DFT (PBEsol) predicts that a (010)-oriented ordered Sn0.25Si0.75 surface (Fmm2, #42) (9.6 Å film, hydrogen-capped) has an electron affinity of 3.84 eV.
vdW-DF-cx gives the (001) facet of sodium antimonite (NaSbO2) (C2/c, #15) (6.6 Å film) an electron affinity of 3.03 eV.
vdW-DF-cx gives a (11-20)-oriented Ga3P2As surface (P3m1, #156) (3.9 Å film) an electron affinity of 3.48 eV.
r2SCAN+D4 gives a sheet of Sb4SeS5 (Cm) (3 layers) (remark: doubtful) an electron affinity of 4.83 eV.
DFT (PBE) predicts that the (100) facet of magnesium metasilicate (MgSiO3) (C2/m, #12) (15.6 Å film) has an electron affinity of 3.40 eV.
rev-vdW-DF2 predicts that a sheet of 2H-WTe2 (P63/mmc) (3 layers) has an electron affinity of 3.92 eV.
DFT (PBEsol) gives a (010)-oriented ordered Sc0.6In0.4N surface (Immm, #71) (9.1 Å film) an electron affinity of 3.18 eV.
Experiment gives MgO (rocksalt, Fm-3m) an electron affinity of 0.85 eV (300 K). DFT (PBEsol) predicts that the (110) facet of magnesia (MgO) (Fm-3m, #225) (19.3 Å film) has an electron affinity of 2.47 eV.
HSE06@PBE gives an ultrathin sheet of ordered GaTe0.5Se0.5 (Cm, #8) (2 layers) (remark: doubtful) an electron affinity of 3.82 eV.
revPBE+D3 gives an ultrathin sheet of ordered Cd0.5Zn0.5Cl2 an electron affinity of 3.66 eV.
DFT (PBE) predicts that an ultrathin sheet of GeSc2Te4 has an electron affinity of 4.46 eV.
DFT (PBE) predicts that the (11-20) surface of PbSnSTe (R3m) (6.6 Å film) has an electron affinity of 3.98 eV.
PBE+D3(BJ) predicts that an ultrathin sheet of BiSbSeTe2 (R3m, #160) (2 layers) (remark: doubtful) has an electron affinity of 4.41 eV.
Experimentally, the (110) surface of ZnS (F-43m) has an electron affinity of 3.8 eV ((110) face, photoemission ionisation energy minus band gap). DFT (PBEsol) gives the (110) surface of zinc-blende ZnS (F-43m) (15.1 Å film) an electron affinity of 3.74 eV.
DFT (PBEsol) gives a (11-20)-oriented CdPbSeTe surface (P3m1, #156) (6.9 Å film) an electron affinity of 3.46 eV.
DFT (PBE) gives the (11-20) facet of bismuth antimonide (BiSb) (R3m, #160) (6.7 Å film) an electron affinity of 4.30 eV.
optB88-vdW gives a (11-20)-oriented Mg2Zn2S3Se surface (P3m1, #156) (7.9 Å film) an electron affinity of 3.31 eV.
When SnO (P4/nmm) is measured, the electron affinity is 3.8 eV (printed film about 4 nm thick, UPS). r2SCAN+rVV10 gives an ultrathin sheet of α-stannous oxide (P4/nmm, #129) (3 layers) an electron affinity of 3.83 eV.
When AlN (P63mc) is measured, the electron affinity is 1.9 eV. HSE06 hybrid DFT predicts that a (10-10)-oriented 2H-aluminum nitride surface (8.1 Å film) has an electron affinity of 2.73 eV.
DFT (PBE) predicts that a (010)-oriented ZrTiN2O surface (Cc, #9) (10.8 Å film) has an electron affinity of 4.11 eV.
DFT (PBEsol) predicts that the (100) surface of InGaTe5 (I-4) (7.9 Å film) has an electron affinity of 4.14 eV.
DFT-LDA predicts that a slab cut parallel to the (110) plane of zinc germanium arsenide (ZnGeAs2) (about 8 Å thick, with P for the outermost As) has an electron affinity of 4.85 eV.
HSE06@PBE gives an ultrathin sheet of Mo3SSe5 (Cm, #8) (3 layers) (remark: doubtful) an electron affinity of 3.39 eV.
DFT (PBE) gives a (11-20)-oriented PbSbAsO6 surface (P312, #149) (10.4 Å film) an electron affinity of 4.75 eV.
r2SCAN+D4 gives the (10-10) facet of lonsdaleite (carbon) (P63/mmc, #194) (8.7 Å film, hydrogen-capped) an electron affinity of 0.49 eV.
HSE06@PBE gives a (110)-oriented ordered PbS0.5Se0.5 surface (P4/mmm, #123) (6.0 Å film) an electron affinity of 2.83 eV.
In experiments on CdSe (hexagonal, P63mc), the electron affinity is 4.95 eV. BLYP+D3(BJ) gives the (11-20) surface of wurtzite CdSe (P63mc) (6.5 Å film) an electron affinity of 3.86 eV.
DFT (PBEsol) gives the (010) surface of CsRbSiBrI5 (Imm2) (7.9 Å film) an electron affinity of 4.97 eV.
PBE0@PBE gives an ultrathin sheet of ordered In0.5Ga0.5Se (R3m, #160) (1 layer) (remark: doubtful) an electron affinity of 3.85 eV.
As measured, SiO2 (amorphous) has an electron affinity of 0.9 eV (300 K, approximate). DFT-LDA predicts that a (10-10)-oriented α-quartz silicon dioxide surface (P3121, #152) (5.7 Å film) has an electron affinity of 4.91 eV.
DFT (PBEsol) predicts that a (001)-oriented ZnBi surface (Pbca, #61) (4.1 Å film) has an electron affinity of 3.48 eV.
DFT (PBE) predicts that an ultrathin sheet of HfZrS2Se2 (Cm, #8) (2 layers) has an electron affinity of 5.17 eV.